DFT results

K2Be3Te4 in C222, orthorhombic; HSE06; calculated E_g^dir: 2.80 eV
Na7O2Cl3 in Immm, orthorhombic; HSE06; calculated E_g^dir: 3.43 eV
Ba2GaSbO6 in Fm-3m, cubic; HSE06; calculated E_g^dir: 2.10 eV
indium tellurate (In2TeO6) in P321, trigonal; HSE06+D3; calculated E_g^dir: 3.35 eV; mass per unit volume: 6.93 g cm⁻³; formation energy ΔE_cp relative to the most competing phases: -100 meV per atom
Lu3InTe5 in P21/m; r²SCAN+rVV10; calculated E_g^dir: 0.48 eV
aluminum orthovanadate (AlVO4) in R-3, rhombohedral; HSE06; calculated E_g^dir: 4.56 eV
Cs2BaH4 in I-42d, tetragonal; r²SCAN; calculated E_g^dir: 3.12 eV
ZrNF in P21/c; HSE06+D3; calculated E_g^dir: 3.80 eV; mass per unit volume: 5.59 g cm⁻³; formation energy ΔE_cp relative to the most competing phases: -59 meV per atom
BiHfF7 in P42nm, tetragonal; r²SCAN; calculated E_g^dir: 6.27 eV
Fe2TiSi in Fm-3m; HSE06; calculated E_g^dir: 2.11 eV; vs experiment: Fe2TiSi (full Heusler L2_1, Fm-3m): band gap 0.4 eV (film, 300 K, optical absorption)
Ba2PtO in P63/mmc, hexagonal; HSE06; calculated E_g^dir: 2.16 eV
ScAlN2 in P63mc, hexagonal; HSE06; calculated E_g^dir: 4.59 eV
iron(III) arsenate (FeAsO4) in I-4, tetragonal; r²SCAN+U; calculated E_g^dir: 3.49 eV
lanthanum oxytelluride (La2O2Te) in P-3m1, trigonal; HSE06; calculated E_g^dir: 2.17 eV
InPS4 in I-4; HSE06; calculated E_g^dir: 3.60 eV; vs experiment: band gap 3.44 eV
KErBr4 in P2/c, monoclinic; HSE06 (remark: 4f levels left out); calculated E_g^dir: 5.65 eV
rhombohedral barium titanium oxide; HSE06; calculated E_g^dir: 4.14 eV; vs experiment: BaTiO3 (tetragonal, P4mm): smallest direct gap 3.05 eV (single crystal, 298 K, from k^2 extrapolation, optical absorption edge)
InGaS3 in Cmc21, orthorhombic; HSE06; calculated E_g^dir: 2.92 eV; vs experiment: InGaS3 (P61): band gap 2.73 eV (imaging spectroscopic ellipsometry)
Cu4TiTe4 in P-43m; HSE06; calculated E_g^dir: 1.73 eV
ThTaN3 in R3c, rhombohedral; r²SCAN; calculated E_g^dir: 2.38 eV
Zn3AsI3 in Cmc21, orthorhombic; HSE06; calculated E_g^dir: 2.59 eV
KBiO2 in C2/c; HSE06; calculated E_g^dir: 2.61 eV
PbThTe3 in Pnma, orthorhombic; HSE06; calculated E_g^dir: 1.19 eV
RbKCuP in Pnma; HSE06; calculated E_g^dir: 1.86 eV
K2BaO2 in R-3m; HSE06; calculated E_g^dir: 3.08 eV
tribarium silicate (Ba3SiO5) in I4/mcm, tetragonal; HSE06; calculated E_g^dir: 5.04 eV
potassium manganate(VII) (KMnO4) in I-42m, tetragonal; r²SCAN+U; calculated E_g^dir: 2.13 eV
PbBi2O6 in P-31m; HSE06; calculated E_g^dir: 1.88 eV
Tb2TiN2S2 in I4/mmm; r²SCAN (remark: 4f levels left out); calculated E_g^dir: 0.62 eV
Ba2Bi2O5 in C2/c, monoclinic; r²SCAN+rVV10; calculated E_g^dir: 2.49 eV
Y3O3SCl in R-3m, rhombohedral; r²SCAN; calculated E_g^dir: 3.81 eV
ThAlCN in P4/nmm; r²SCAN+rVV10; calculated E_g^dir: 1.27 eV